LaYSn2Sb2O12 [P31m] (+2.25% biaxial strain parallel to (0001), zero out-of-plane strain) was studied in r2SCAN, where its theoretical bandgap energy equals 2.27 eV. Within GW (G₀W₀@HSE06), CdZn3SiO6 [R3m] is found to have a theoretical min. direct gap of 2.131 eV. Ni2CoGaO6 [R3] (+1% isotropic strain within the (0001) plane) was studied in r2SCAN, where its cell volume per atom equals 9.1 Å³ per atom. Hf2PtNiGe2 [R3m] was studied in r2SCAN, where its elastic Debye temperature θ_D equals 326.2 K. Y2CuAgSe4 [Pm] (-2.4% biaxial strain in the (001) plane) was studied in r2SCAN, where its maximum first-shell bond length around silver equals 2.647 angstrom and its relative change in the (001) interplanar spacing equals 2.215 %. Within rev-vdW-DF2, BrI [Cmcm] (remark: doubtful: it relaxed to a cell whose proportions differ from the given one's by over 8%) is found to have a CBM effective mass of 0.74 m₀. Within PBEsol, CoB [Pnma] (+1.5% isotropic strain within the (100) plane) (remark: doubtful: two programs disagree under PBEsol) is found to have a k at 589 nm of 3.781 and a k at 193 nm of 1.980. Within r2SCAN, YAl6BN8 [P3m1] is found to have a CBM effective mass of 1.89 m₀. NaLiZnS2 [P3m1] was studied in TASK, where its m_h* (harmonic average over directions) equals 0.964 m₀. Within MS-B86bl, Ti6Al2O [Fm-3m] is found to have a cell volume per atom of 15.2 Å³ per atom. TiTaNiCu2 [P4/nmm] was studied in mTASK (remark: doubtful), where its mean density of states in a window of roughly ±0.2 eV centred on E_F equals 0.401 states/eV per atom. Within LDA, Zn2GaIn [Pmma] (same cell size and shape as Zn2GaAl) is found to have a mean density of states in a window of roughly ±0.2 eV centred on E_F of 0.301 states/eV per atom. Hf6SiAs2 [P3] was studied in MACE-MPA-0 (machine-learned potential), where its minimum optical phonon frequency ω_min at the Γ point (imaginary modes negative) equals 68.59 cm-1. Ag9Cu [C2/m] (under 8 GPa pressure) was studied in r2SCAN, where its mean density of states in a window of roughly ±0.2 eV centred on E_F equals 0.232 states/eV per atom. CsHgGaF6 [P312] was studied in OFR2, where its CBM effective mass equals 0.74 m₀. Within PBEsol, cubic FeF3 [Pm-3m] (parallel spin alignment) is found to have a cell volume per atom of 14.3 Å³ per atom. Experimentally, FeF3 (R-3c) has a volume of 12.98 Å³/atom (diffraction). A15 Cr3Rh [Pm-3n] (+0.5% biaxial strain in the (001) plane) was studied in HSE06, where its theoretical bandgap energy equals 0.00 eV. As measured, unstrained Cr3Rh (A15, Pm-3n) has a band gap of 0 eV (a metal, no gap). Ba2HfNbSe6 [P4/mmm] was studied in r2SCAN, where its reflectance at 589 nm equals 44.78 %, its refractive index n (λ = 589 nm) equals 3.027, its k at 589 nm equals 2.390, its refractive index n (λ = 193 nm) equals 1.702 and its k at 193 nm equals 1.517. Within HSE06, ZrWCSi [R3m] is found to have a theoretical bandgap energy of 0.00 eV. Within PBEsol, TlNaCdS2 [P2/c] is found to have an average distance from the Na site to its 2 nearest neighbors of 2.612 angstrom. Within HSE06, ScPb2TaO6 [P4/mcc] is found to have a ΔE_f of -2.42 eV atom⁻¹. Al3Se2S [P3m1] was studied in rev-vdW-DF2, where its K_0 equals 32 GPa. Sc2Au2In3 [C2/m] was studied in LDA (remark: doubtful: it includes the strain energy of another functional's geometry), where its ΔE_f equals -0.52 eV atom⁻¹. Within LDA (VWN), NpFe2Si2 [I4/mmm] (+1.5% biaxial strain in the (001) plane) is found to have a mean density of states in a window of roughly ±0.2 eV centred on E_F of 2.312 states/eV per atom, a spin polarization near E_F of 73.22 % and a maximum local spin moment of 3.042 Bohr magnetons. Within SevenNet-0 (machine-learned potential), SbGaBr6 [R-3] is found to have a ΔE_f of -0.74 eV atom⁻¹. PtS [P42/m] (+1% isotropic strain within the (100) plane) was studied in CAM-B3LYP, where its theoretical min. direct gap equals 4.149 eV. Measurements on PtS (tetragonal, B17, P42/mmc) find a band gap of 0.64 eV (polycrystal, thermal gap, p-type). CdAs2 [I4122] (-1% biaxial strain in the (110) plane) was studied in PBEsol, where its median energy of optical transitions equals 2.839 eV, its E_strain equals 1.847 meV per atom and its ⟨σ_∥⟩ (tension positive) equals -1.088 GPa. Hf2ZrV3N6 [P-62m] was studied in r2SCAN, where its cell volume per atom equals 10.3 Å³ per atom. Within r2SCAN, ScCu4As2 [P42/mnm] is found to have a mean density of states in a window of roughly ±0.4 eV centred on E_F of 0.292 states/eV per atom. MnAu3Ga [P21/m] (spins ferromagnetic) was studied in LDA, where its mean density of states in a window of roughly ±0.2 eV centred on E_F equals 0.315 states/eV per atom, its spin polarization near E_F equals -5.86 % and its maximum local spin moment equals 3.754 Bohr magnetons. CaMgCo2Si2 [P-3m1] was studied in vdW-DF2, where its magnetic moment equals 0.11 μB per atom. Within MACE-MPA-0 (machine-learned potential), TaNbRu2Co4 [Pmm2] is found to have a shear modulus (VRH average) of 98.56 GPa, a Young's modulus (Voigt–Reuss–Hill average) of 260.8 GPa, a ν_VRH of 0.323, a longitudinal wave speed c_L in a polycrystal of 5.790 km s⁻¹, a v_t (polycrystal) of 2.961 km s⁻¹ and an elastic Debye temperature θ_D of 418.5 K.